{"compound": "tetragonal Sr3CuFe2O6", "space_group": "P4/mmm", "method": "DFT-LDA", "total magnetic moment per atom [μB/atom]": 0.4}
{"compound": "trigonal NiPtSe2", "space_group": "P-3m1", "method": "GGA-PBE", "density of states within about 0.2 eV of the Fermi energy [states/eV per atom]": 0.670, "⟨vF⟩ [10⁵ m/s]": 4.066}
{"compound": "tetragonal HfO2 (hafnium dioxide)", "space_group": "P4_2/nmc", "method": "PET-OMat-S (machine-learned potential)", "remark": "without LO-TO splitting", "highest optical phonon frequency at Γ [cm-1]": 658, "experiment": "HfO2 (P21/c): highest zone-centre phonon 773 cm⁻¹ (Raman scattering)"}
{"compound": "Pd6GeSi2", "space_group": "P-6", "method": "GGA-PBE", "remark": "doubtful: the k-mesh, or the interpolation on it, may be too coarse", "density of states within about 0.2 eV of the Fermi energy [states/eV per atom]": 0.224}